Computed values

compound  symmetry  system  expt.  functional  remark  result
Au2Al2C3  R3m  at 4.5 GPa  -  DFT-PBEsol  doubtful: the average over energy may be far from the value at the Fermi level itself, and can even change the other way  density of states N(E) averaged over approximately E_F ± 0.2 eV 0.413 states/eV per atom
VRuCoAl  P4mm  on the lattice of VRuCoGa  -  PET-OMat-S (machine-learned potential)  -  G_H 94.40 GPa; Young's modulus E in the Hill approximation 242.9 GPa; elastic modulus C11 291.5 GPa; elastic modulus C12 135.3 GPa; elastic modulus C13 136.9 GPa; elastic modulus C33 305.9 GPa
MgZn5S3Te3  P3m1  -0.75% uniaxial strain along [11-20]  -  PET-OMAD-S+D3(BJ) (machine-learned potential)  -  cell volume per atom 23.2 A^3/atom
monoclinic InCd₂AuSe₄  Cm, #8  -  -  DFT-PBEsol  -  calculated energy gap 0.00 eV
tetragonal Fe₄WNbTi₆  I4/mmm, #139  -  -  DFT (LDA)  doubtful: it includes the strain energy of another functional's geometry  formation energy -0.31 eV/atom
cubic Fe₃Si  Fm3̄m, #225  ferromagnetic (110) planes stacked antiferromagnetically  Fe3Si (Fm-3m): saturation moment per atom 1.2 μB (saturation magnetization)  DFT-PBEsol  -  net spin moment 0.00 μB per atom
rock-salt SnSe  Fm-3m  started as rocksalt  SnSe (Pnma): Debye temperature 142 K (single crystal, 300 K, from elastic constants, from sound velocities along b, ultrasonic pulse-echo)  r2SCAN+rVV10  -  Debye temperature (elastic) 257.9 K
orthorhombic MnB  Cmcm, #63  (001) in-plane biaxial strain of +3%  -  DFT-PBEsol  -  longest B bond length in the first coordination shell 1.795 angstrom; perpendicular strain ε_⊥ along the (001) normal -2.017 %
monoclinic Co₂CrTe₄  C2/m, #12  -  -  DFT-r2SCAN  -  net spin moment 0.61 μB per atom
trigonal CrCdKBr₆  P312, #149  (0001) in-plane biaxial strain of -0.5%  -  SCAN  -  maximum local spin moment 2.960 μ_B
tetragonal HfSrSe₃  I4/mcm, #140  -  -  DFT-r2SCAN  -  harmonic mean of the directional hole effective masses 0.260 m_e
trigonal AlGa₅B₂N₈  P3m1, #156  under an applied pressure of 12 GPa  -  DFT-HSE06  -  calculated energy gap 4.30 eV